{"compound": "hcp Ru", "system": "(0001) in-plane biaxial strain of +1%", "method": "GGA-PBE", "volume [Å³/atom]": 14.0, "expt.": "unstrained Ru (P63/mmc): volume = 13.55 Å³/atom (diffraction)"}
{"compound": "Ni3PSn2Cl", "space_group": "R3m", "method": "PET-OMat-S (machine-learned potential)", "volume [Å³/atom]": 16.8}
{"compound": "PbSiGe2", "space_group": "P-4m2", "method": "LDA", "volume [Å³/atom]": 24.5}
{"compound": "CoPt3Ni2", "space_group": "C2/m", "system": "(001) in-plane biaxial strain of -1.5%", "method": "SevenNet-l3i5 (machine-learned potential)", "volume [Å³/atom]": 13.4}